Computed values

Compound & Symmetry & System & Functional & Remark & Result & experiment \\
\hline
tetragonal YScAlN$_{3}$ & I4mm, No. 107 & - & DFT (PBE) & - & a-axis length 3.268 Å; c-axis lattice parameter 13.49 Å; mass density 4.676 g/cm^3; avg. NN distance r$_{NN}$ 2.069 Å & - \\
monoclinic Co$_{2}$Pd$_{3}$Ni$_{3}$Ge$_{8}$ & Pm, No. 6 & +0.8% biaxial strain in the (100) plane & DFT (PBEsol) & - & calculated bandgap energy 0.00 eV & - \\
I-AuBr & I41/amd & +1.2% shear strain between [001] and [100] & PBE+D3(BJ) & - & avg. NN distance r$_{NN}$ 2.438 Å; smallest first-neighbour distance of bromine 2.437 Å; longest Br–X distance (X = first-shell neighbor) 2.440 Å & - \\
Li2ZrF6 & P-31m & -1% biaxial strain in the (0001) plane & DFT (LDA) & - & calculated bandgap energy 6.76 eV & - \\
tetragonal yttrium niobate (YNbO$_{4}$) & P$\bar{4}$m2, No. 115 & - & PBE0 & - & calculated minimum direct energy gap 4.188 eV & YNbO4 (C2/c): band gap = 4.4 eV (transmittance) \\
L10 AuAg & P4/mmm & -1.5% uniaxial strain along [100] & DFT (PBE) & without LO-TO splitting & highest-frequency Γ mode without LO–TO splitting 145 cm-1 & - \\
trigonal HfZrCr$_{4}$N$_{6}$ & P3m1, No. 156 & - & RPBE & - & magnetic moment 0.82 μ_B/atom & - \\
rutile GeO2 & P42/mnm & - & DFT (LDA) & doubtful: it includes the strain energy of another functional's geometry & enthalpy of formation -2.03 eV per atom & formation enthalpy = -580 kJ/mol, or -2 eV/atom (tetragonal, 298 K) \\
tetragonal Au$_{5}$HBr$_{4}$ & I4/mmm, No. 139 & - & PET-OMat-S (machine-learned potential) & doubtful: it includes the strain energy of another functional's geometry & enthalpy of formation -0.05 eV per atom & - \\
orthorhombic LiCo$_{2}$Ga$_{3}$O$_{8}$ & Pmna, No. 53 & - & DFT (r2SCAN) & - & highest spin moment of any atom 0.000 μB & - \\
tetragonal Sm$_{2}$CuS$_{4}$ & I4/mmm, No. 139 & - & DFT (PBEsol) & - & calculated bandgap energy 0.00 eV & - \\
CoCuIn2 & P4/mmm & - & DFT (PBEsol) & not the ground state & enthalpy of formation 0.09 eV per atom & - \\
Cd4Sb2Se & P-6m2 & - & PET-OMAD-S (machine-learned potential) & without LO-TO splitting & highest-frequency Γ mode without LO–TO splitting 213 cm-1 & - \\
trigonal Ag$_{2}$CuBi & P3m1, No. 156 & - & RPBE & - & average volume per atom 21.5 Å³/atom & - \\
rock-salt rubidium bromide & Fm$\bar{3}$m, No. 225 & - & hybrid DFT (HSE06) & - & calculated minimum direct energy gap 5.413 eV & band gap = 7.7 eV (single crystal) \\
anti-Ruddlesden-Popper Ba$_{4}$Sb$_{2}$O & - & - & DFT (PBEsol) & - & calculated minimum direct energy gap 0.503 eV & - \\
monoclinic SnGeSi$_{2}$O$_{8}$ & Pm, No. 6 & -2.25% biaxial strain in the (100) plane, other dimensions held & SevenNet-l3i5 (machine-learned potential) & - & strain energy 18.61 meV/atom; average in-plane stress (σ$_{xx}$ + σ$_{yy}$)/2 (tensile > 0) -14.67 GPa & - \\
trigonal SnC$_{5}$ & P3m1, No. 156 & - & DFT (r2SCAN) & - & density of states within about 0.2 eV of the Fermi energy 0.144 states/eV per atom & - \\
TaWN2 & P-6 & - & DFT (PBEsol) & - & enthalpy of formation -0.78 eV per atom & - \\
cubic zirconium dialuminide (ZrAl$_{2}$) & Fd$\bar{3}$m, No. 227 & - & PET-OMat-S (machine-learned potential) & - & frequency of the lowest Γ-point optical mode (negative values denote imaginary frequencies) 152.5 cm-1 & - \\
cubic LiLu$_{4}$AlSe$_{8}$ & F$\bar{4}$3m, No. 216 & -1.2% biaxial strain in the (110) plane & DFT (PBEsol) & - & average volume per atom 24.9 Å³/atom & - \\
delafossite silver indium oxide & R$\bar{3}$m, No. 166 & - & DFT (LDA) & - & frequency of the lowest Γ-point optical mode (negative values denote imaginary frequencies) 81.88 cm-1 & - \\
Tl3AsSe3 & R3m & - & DFT (PBEsol) & doubtful: the gap is so narrow that the bands may be inverted & conduction-band effective mass 0.22 mₑ & - \\
trigonal In$_{2}$Sc$_{4}$N$_{3}$Sb$_{3}$ & P3m1, No. 156 & - & rVV10 & - & calculated bandgap energy 0.00 eV & - \\